Q: What does GGA-PBE give for BaSrRu2O6 (Amm2)?
A: The total magnetic moment per atom is 0.12 Bohr magnetons per atom.

Q: What does PW91 give for NiCu2 (Fm-3m) (on the lattice of NiPt2)?
A: The total magnetic moment per atom is 0.00 Bohr magnetons per atom.

Task: estimate the GGA-PBE result for CdMn5Se6 (C2/m) (remark: not the ground state).
Answer: total magnetic moment per atom 1.90 Bohr magnetons per atom

Task: estimate the LDA result for ThFe2 (Fd-3m) (at 9 GPa).
Answer: total magnetic moment per atom 0.86 Bohr magnetons per atom

Task: estimate the GGA-PBEsol result for iron(III) niobate (Cmmm) (+2% biaxial strain in the (001) plane, other dimensions held) (remark: not the ground state).
Answer: total magnetic moment per atom 0.82 Bohr magnetons per atom

Task: estimate the PBE+U result for LiTiV2O6 (Cm) (-0.8% biaxial strain in the (100) plane).
Answer: total magnetic moment per atom 0.30 Bohr magnetons per atom

Task: estimate the PBE+U result for Ca2VO3F (P4/nmm).
Answer: total magnetic moment per atom 0.00 Bohr magnetons per atom

Q: What does GGA-PBEsol give for Pt2Fe3 (Immm)?
A: The total magnetic moment per atom is 1.84 Bohr magnetons per atom.

Q: What does LDA give for B2 HfCo (at 4 GPa) (remark: not the ground state; doubtful)?
A: The total magnetic moment per atom is 0.00 Bohr magnetons per atom.

Task: estimate the rSCAN result for RuCo3 (R-3m).
Answer: total magnetic moment per atom 1.54 Bohr magnetons per atom

Task: estimate the LDA result for iron metagermanate (C2/c).
Answer: total magnetic moment per atom 0.80 Bohr magnetons per atom

Q: What does LDA give for MnTiO2Br2 (Pmm2) (+2% uniaxial strain along [100], other dimensions held)?
A: The total magnetic moment per atom is 0.83 Bohr magnetons per atom.

Q: What does r²SCAN give for Co2NiP2O8 (P2_1/c)?
A: The total magnetic moment per atom is 0.00 Bohr magnetons per atom.

Q: What does PBE+D3(BJ) give for Mo2V2S7Se (Pm) (-3% uniaxial strain along [001], other dimensions held)?
A: The total magnetic moment per atom is 0.11 Bohr magnetons per atom.

Q: What does r²SCAN give for Zn2Mn3SbO8 (P6_3mc)?
A: The total magnetic moment per atom is 0.00 Bohr magnetons per atom.

Task: estimate the MS2 result for MnGa2SiO6 (P-6m2).
Answer: total magnetic moment per atom 0.47 Bohr magnetons per atom

Task: estimate the GGA-PBE result for HfVO4 (I-4m2).
Answer: total magnetic moment per atom 0.17 Bohr magnetons per atom

Task: estimate the r2SCAN+rVV10 result for RuCo (P3m1).
Answer: total magnetic moment per atom 0.79 Bohr magnetons per atom

Q: What does GGA-PBE give for MoReS2Se2 (P-6m2)?
A: The total magnetic moment per atom is 0.05 Bohr magnetons per atom.

Task: estimate the r²SCAN result for KMgNiO6I (P312) (+3.6% biaxial strain in the (0001) plane).
Answer: total magnetic moment per atom 0.20 Bohr magnetons per atom

Q: What does r²SCAN give for Fe2S3O9 (P63/m)?
A: The total magnetic moment per atom is 0.00 Bohr magnetons per atom.

Q: What does BLYP+U give for NiHgF3 (Pm-3m) (spins ferromagnetic)?
A: The total magnetic moment per atom is 0.41 Bohr magnetons per atom.

Q: What does HSE give for Sb2FeGaO6 (R3) (-3% biaxial strain in the (0001) plane)?
A: The total magnetic moment per atom is 0.50 Bohr magnetons per atom.

Task: estimate the LDA result for VSnSe4 (P2/m) (+1.2% uniaxial strain along [001]).
Answer: total magnetic moment per atom 0.09 Bohr magnetons per atom

Measurements on unstrained Ba0.5La0.5CoO3 (P4/mmm) find a saturation moment per atom of 0.4 μB (5 K, SQUID magnetometry).
Task: estimate the GGA-PBEsol result for BaLaCo2O6 (P4/mmm) (+2% biaxial strain in the (001) plane) (remark: doubtful).
Answer: total magnetic moment per atom 0.43 Bohr magnetons per atom

When Fe (Im-3m) is measured, the saturation moment per atom is 2.2 μB (bcc, 0 K).
Task: estimate the r2SCAN+rVV10 result for bcc iron (Im-3m).
Answer: total magnetic moment per atom 2.62 Bohr magnetons per atom

Task: estimate the AM05 result for rock-salt vanadium monoxide (Fm-3m) (+3% biaxial strain in the (110) plane, other dimensions held).
Answer: total magnetic moment per atom 0.00 Bohr magnetons per atom

Task: estimate the LDA result for WTiV2O8 (Cmmm).
Answer: total magnetic moment per atom 0.24 Bohr magnetons per atom

Task: estimate the r²SCAN result for Mn2SeO6 (P4_2/mnm).
Answer: total magnetic moment per atom 0.89 Bohr magnetons per atom

Task: estimate the GGA-PBE result for CoCuAl (Imma).
Answer: total magnetic moment per atom 0.30 Bohr magnetons per atom

Task: estimate the GGA-PBE result for Cs2Fe2Cl3I3 (Cm).
Answer: total magnetic moment per atom 0.80 Bohr magnetons per atom

Q: What does LDA give for VNbSe4 (Cmmm) (-1% biaxial strain in the (001) plane)?
A: The total magnetic moment per atom is 0.00 Bohr magnetons per atom.